DFT results

[PBEsol] MnFe5 (P-3m1), -1.5% biaxial strain in the (0001) plane: (0001) out-of-plane strain = 1.061 %
[GFN1-xTB (tight binding)] Co2PtNiSi4 (Pm, monoclinic) (remark: doubtful: it relaxed to a cell whose proportions differ from the given one's by over 8%): atomic volume = 13.6 A^3/atom
[CHGNet 0.3.0 (machine-learned potential)] rutile SnO2 (P42/mnm, tetragonal): shear modulus (VRH average) = 55.14 GPa, modulus of elasticity (Hill average) = 147.1 GPa, elastic stiffness coefficient c11 = 171.5 GPa, elastic stiffness coefficient c12 = 132.4 GPa, elastic stiffness coefficient c13 = 112.4 GPa, elastic stiffness coefficient c33 = 296.1 GPa [lab value: shear modulus = 98 GPa (polycrystal, 293 K), Young's modulus = 233 GPa, C11 = 262 GPa (single crystal, ultrasonic pulse superposition), C12 = 177.2 GPa (single crystal), C13 = 155.5 GPa (single crystal), C33 = 449.6 GPa (cassiterite (rutile structure), 298 K)]
[PBE] SnZrGe2 (P3m1, trigonal): formation energy = -0.07 eV per atom
[r²SCAN] layered hexagonal AlN (P63/mmc), started as P63/mmc: theoretical direct gap E_g,dir = 3.688 eV [lab value: AlN (F-43m): smallest direct gap = 5.93 eV (film, spectroscopic ellipsometry)]
[PBEsol] Lu4IrAuAg2 (R-3m): density of states N(E) averaged over approximately E_F ± 0.2 eV = 0.562 states/eV per atom
[HSE06+D4] RbBr (Fm-3m, cubic), at the lattice parameters of RbI: theoretical bandgap energy = 4.87 eV [lab value: unstrained RbBr (rocksalt, Fm-3m): band gap = 7.4 eV]
[r²SCAN] KYSn2O6 (Amm2, orthorhombic), under an applied pressure of 2.5 GPa: a-axis length = 8.061 angstrom, lattice parameter b = 5.645 angstrom, unit cell dimension c = 5.729 angstrom, D_calc = 5.878 g/cm^3, mean NN distance = 2.124 angstrom, shortest Y–neighbor distance in the first coordination shell = 2.329 angstrom
[PBEsol0] Tl3SbTe3 (R3m): theoretical bandgap energy = 1.53 eV
[PBE] TiIrO4 (I-4m2), +2% uniaxial strain along [110], other dimensions held: density of states N(E) averaged over approximately E_F ± 0.2 eV = 0.637 states/eV per atom, strain energy E_s = 4.451 meV atom⁻¹, axial stress under uniaxial loading (tensile positive) = 5.845 GPa
[PBE] BaHgSe2 (R-3m, rhombohedral): theoretical direct gap E_g,dir = 2.177 eV [lab value: BaHgSe2 (Pmc21): band gap = 1.56 eV (optical diffuse reflectance spectroscopy)]
[LDA] elpasolite Rb2KGaF6: theoretical bandgap energy = 6.21 eV